Ba5Tm8Zn4O21 (I4/m): theory against experiment

Volume: calculated: r2SCAN 13.7 Å³/atom | measured: 13.89 Å³/atom (diffraction)